First-principles data

When YZn3Co2 in #65 is calculated with HSE, the formation energy from the elements is -0.2 eV/atom.
When Lu2S2Te in P-3m1 is calculated with GGA-PBEsol, the formation energy from the elements is -1.8 eV/atom.
When BaScIn2 in #123 is calculated with AM05 (remark: doubtful: it includes the strain energy of another functional's geometry), the formation energy from the elements is -0.4 eV/atom.
We ran HSE on Cs2LiRhCl6 in #164 (remark: doubtful: it includes the strain energy of another functional's geometry) and found that its formation energy from the elements is -1.6 eV/atom.
We ran r²SCAN on In6PSb4As in #5 and found that its formation energy from the elements is -0.3 eV/atom.
We ran r²SCAN on Cd5STe2Se2 in #1 and found that its formation energy from the elements is -0.7 eV/atom.
When Rb3SbSe4 in #217 is calculated with PET-OMAD-S (machine-learned potential), the formation energy from the elements is -0.8 eV/atom.
We ran HSE on Ti2NbSn in #63 and found that its formation energy from the elements is -0.4 eV/atom.
We ran LDA on MgAu3In2 in P-3m1 (remark: doubtful: it includes the strain energy of another functional's geometry) and found that its formation energy from the elements is -0.3 eV/atom.
Experiment gives TiAg (P4/nmm) a formation enthalpy of -3.199 kJ/mol (powder, direct synthesis calorimetry). We ran HSE on TiAg in #51 and found that its formation energy from the elements is 0.1 eV/atom.
We ran r²SCAN+SOC on Ti2NP in #160 and found that its formation energy from the elements is -1.5 eV/atom.
When CsAg2TlCl4 in #10 is calculated with LDA (remark: doubtful: it relaxed to a cell whose proportions differ from the given one's by over 8%), the formation energy from the elements is -1.0 eV/atom.